* C3 Ge2 Pb1 Si4 (No. 160): optB88-vdW formation energy from the elements 0.14 eV per atom
* YAH (YAlO₃): DFT-PBE calculated smallest direct gap 4.062 eV
* Cl1 La1 Lu1 P1 (No. 160): DFT-PBEsol formation energy from the elements -1.64 eV per atom
* O14 P4 Ti1 V1 (No. 1), +2% (001) biaxial strain: DFT-PBE average volume per atom 13.7 Å³/atom
* Pb6 S2 Se3 Te1 (No. 3): DFT-PBE electron effective mass m* 0.18 mₑ
* Al1 In2 P3 (No. 156): DFT-PBE formation energy from the elements -0.34 eV per atom
* Al1 Cu2 O4 Sc1 (No. 2), using the Cu₂InAlO₄ cell parameters: SevenNet-0+D3(BJ) (machine-learned potential) G_VRH 57.49 GPa, Hill-averaged Young's modulus 149.5 GPa, ν_VRH 0.300, longitudinal sound velocity vl (polycrystalline) 6.643 km s⁻¹, polycrystalline transverse sound velocity 3.550 km s⁻¹, elastic-constant Debye temperature TD 516.1 K
* Ag1 In1 O6 P2 (No. 5): PBE+D3(BJ) volumetric mass density 4.819 g/cm³, mean nearest-neighbour (NN) spacing 1.724 Å, lattice parameter a 5.330 Å, b 9.210 Å, lattice parameter c 5.622 Å, ∠(a, c) of the conventional cell 108.1 °
* ordered Mg₀.₂Cd₀.₆Zn₀.₂Te (No. 8): DFT-r2SCAN shortest Mg–neighbor distance in the first coordination shell 2.783 Å, d_max from Mg to its first coordination shell 2.804 Å
* ScPb2NbO6 (Amm2), -4.5% biaxial strain in the (100) plane, other dimensions held: DFT-PBE mean nearest-neighbour (NN) spacing 2.039 Å, shortest Sc–neighbor distance in the first coordination shell 1.974 Å, d_max from Sc to its first coordination shell 2.133 Å
* Ga2 In1 N3 (No. 36): GFN1-xTB (tight binding) average volume per atom 14.2 Å³/atom
* B2 N1 P1 (No. 187): rev-vdW-DF2 direction-averaged hole mass mh (harmonic mean) 0.119 mₑ, G_VRH 45.33 GPa, Hill-averaged Young's modulus 116.9 GPa, elastic stiffness c11 439.2 GPa, elastic stiffness c12 228.5 GPa, elastic stiffness c13 3.09 GPa
* ordered PdTe₀.₅Se₀.₅ (No. 187), 2 GPa: DFT-PBEsol average volume per atom 22.7 Å³/atom
* Al4 Ni1 Pt3 (No. 146), +0.5% (0001) biaxial strain: DFT-PBEsol wavenumber of the lowest-lying optical phonon at the Brillouin zone centre (negative if imaginary) 96.11 cm-1
* F2 Mo1 P2 V1 (No. 187): LAK magnetic moment 0.10 μB per atom
* rock-salt CdTe (No. 225), +0.5% (001) biaxial strain: SevenNet-l3i5 (machine-learned potential) average volume per atom 29.0 Å³/atom; vs experiment: unstrained CdTe (F-43m): volume = 34.01 Å³/atom (diffraction)